Zr2WVN4 [Cm] by PET-OMAD-S (machine-learned potential) (remark: without LO-TO splitting) -> ω_max(Γ) 608 1/cm
CaSn2AsBi [P3m1] by PET-OMAD-S (machine-learned potential) (remark: without LO-TO splitting) -> ω_max(Γ) 152 1/cm
Nb2TiTaO8 [Cm] by PET-OMat-S (machine-learned potential) (remark: without LO-TO splitting) -> ω_max(Γ) 852 1/cm
V2WTi2C5 [R-3m] by MACE-MPA-0 (machine-learned potential) (remark: without LO-TO splitting) -> ω_max(Γ) 677 1/cm
TiTaC2 [Pmmn], +0.8% uniaxial strain along [100] by MACE-MPA-0 (machine-learned potential) (remark: without LO-TO splitting) -> ω_max(Γ) 673 1/cm
wurtzite gallium monoarsenide, +0.75% uniaxial strain along [0001] by PBE (remark: without LO-TO splitting) -> ω_max(Γ) 245 1/cm; vs experimental value: GaAs (P63mc): highest zone-centre phonon 267 cm⁻¹ (nanostructure, Raman scattering at room temperature)
ordered Sn0.5GeSi1.5N4 [Pm], +1% uniaxial strain along [001] by PBE (remark: without LO-TO splitting) -> ω_max(Γ) 1007 1/cm
ordered GaP0.75Sb0.25 [Cm] by PET-OMat-S (machine-learned potential) (remark: without LO-TO splitting) -> ω_max(Γ) 356 1/cm
CoTiAl [I4mm] by MACE-MPA-0 (machine-learned potential) (remark: without LO-TO splitting) -> ω_max(Γ) 295 1/cm
scandium oxysulphide (Sc2O2S) [I4/mmm] by PBE (remark: without LO-TO splitting) -> ω_max(Γ) 611 1/cm
lanthanum scandium oxide (LaScO3) [P3m1] by r2SCAN (remark: without LO-TO splitting) -> ω_max(Γ) 583 1/cm
BiSbTe3, 2D form, +1.5% biaxial strain in its plane by PBEsol (remark: without LO-TO splitting) -> ω_max(Γ) 164 1/cm
AlSe [I4/mcm] by PBEsol (remark: without LO-TO splitting) -> ω_max(Γ) 410 1/cm
CuMg [Pm-3m], +2.25% shear strain between [001] and [110] by PET-OMat-S (machine-learned potential) (remark: without LO-TO splitting) -> ω_max(Γ) 246 1/cm
ordered K0.5Li0.5Te [P63/mmc], at 1.5 GPa by r2SCAN (remark: without LO-TO splitting) -> ω_max(Γ) 209 1/cm
ordered W0.5Mo0.5O2 [P-421m] by PET-MAD-S 1.6 (machine-learned potential) (remark: without LO-TO splitting) -> ω_max(Γ) 817 1/cm